We ran AMSET (on r2SCAN's bands) on BiCuP2Se6 (R-3, no. 148) and found that its electron mobility in the cell is 73.3 cm²/Vs and its hole mobility in the cell is 4.7 cm²/Vs.
We ran r2SCAN on PbTiO3 (Pbcm, no. 57) and found that its bulk modulus K is 37 GPa. In the lab, PbTiO3 (tetragonal perovskite, P4mm) shows a bulk modulus of 85.7 GPa (X-ray diffraction).
We ran r2SCAN on Mn4CoIr3 (P6_3/mmc, no. 194) and found that its volume is 13.5 Å^3/atom.
We ran r2SCAN+rVV10 on MoNi2ZnP3 (P21/m) and found that its formation energy from the elements is -0.49 eV/atom.
When ScCrF5 (C2/c, no. 15) is calculated with r2SCAN+U, the formation energy from the elements is -3.57 eV/atom.
We ran r2SCAN on Sr2Y2Se5 (C2/m) (no spin) and found that its volume is 30.6 Å^3/atom.
We ran r2SCAN on Ta20B13 (I4/mcm, no. 140) (no spin) and found that its formation energy from the elements is -0.70 eV/atom.
When CuCd2O3 (P2_1/c, no. 14) is calculated with r2SCAN+U, the formation energy from the elements is -1.07 eV/atom.
We ran r2SCAN on Sn(PO4)Cl (C2/c, no. 15) and found that its magnetization M is 0.00 μB/atom.
We ran r2SCAN on CoGaAl (P4mm, no. 99) and found that its calculated density is 6.45 g/cm^3, its E_compound − E_competing phases is 90 meV/atom, its crystal binding energy relative to isolated atoms is 3.99 eV/atom and its total density of states (TDOS) at E_F is 0.23 per eV per atom.
When BiScS2 (C2/c, no. 15) is calculated with r2SCAN+rVV10, the theoretical bandgap energy is 0.00 eV.
We ran r2SCAN on AgAlTi2O6 (Pbam, no. 55) and found that its volume is 11.8 Å^3/atom.
When SrCu3SbO5 (C2/c, no. 15) is calculated with r2SCAN, the formation energy from the elements is -1.44 eV/atom.
We ran HSEsol on RbLi3TiS4 (R3m) and found that its magnetization M is 0.00 μB/atom.
We ran r2SCAN+rVV10 on Cs2Ga6Ge3Te14 (P-3m1, no. 164) and found that its shear elastic modulus is 13 GPa and its E-modulus is 34 GPa.
When RbNbO3 (R-3, no. 148) is calculated with r2SCAN, the volume is 16.3 Å^3/atom. As measured, RbNbO3 (P-1) has a volume of 17.24 Å³/atom (diffraction).
When the (101) surface of LaTiN2 (P4/nmm) is calculated with PBEsol, the work function φ is 2.50 eV.
We ran r2SCAN+rVV10 on Ga2TeF4 (C2/c) and found that its magnetization M is 0.00 μB/atom.
We ran PBEsol+DMFT at 600 K with a fixed double counting, paramagnetic on OsTcTe4 (P2_1/c, no. 14) (double counting: fixed, kelvin: 600) and found that its DMFT spectral gap in the paramagnetic state is 0.0 eV, its DMFT quasiparticle mass enhancement m*/m_b is 2.50, its γ_DMFT per f.u. is 45.5 mJ/(mol K²), its largest persistent on-site moment along one axis in the paramagnetic DMFT solution is 1.00 Bohr magnetons and its largest instantaneous local magnetic moment along one axis from DMFT is 1.86 Bohr magnetons.
When AuInHfF6 (P-1, no. 2) is calculated with r2SCAN, the volume is 14.1 Å^3/atom.
We ran r2SCAN+rVV10 on La2SbO5 (P-1, no. 2) and found that its volume is 15.6 Å^3/atom.
We ran r2SCAN on Mg8Co3Cu5Sb8 (R3m, no. 160) and found that its volume is 19.3 Å^3/atom.
We ran r2SCAN+rVV10 fit to orders on KCrSe2 (Fd-3m, no. 227) and found that its magnon bandwidth from energy mapping is 110 meV, its θ_CW (fit to energies of magnetic configurations) is 450 K, its mean-field Curie temperature from energy mapping is 450 K and its spin-wave stiffness constant from a fit to the energies of magnetic configurations is 171 meV Å².
When Mg2Cd3S5 (C2, no. 5) is calculated with r2SCAN+rVV10, the calculated density is 3.79 g/cm^3, the E_compound − E_competing phases is 24 meV/atom and the crystal binding energy relative to isolated atoms is 3.43 eV/atom.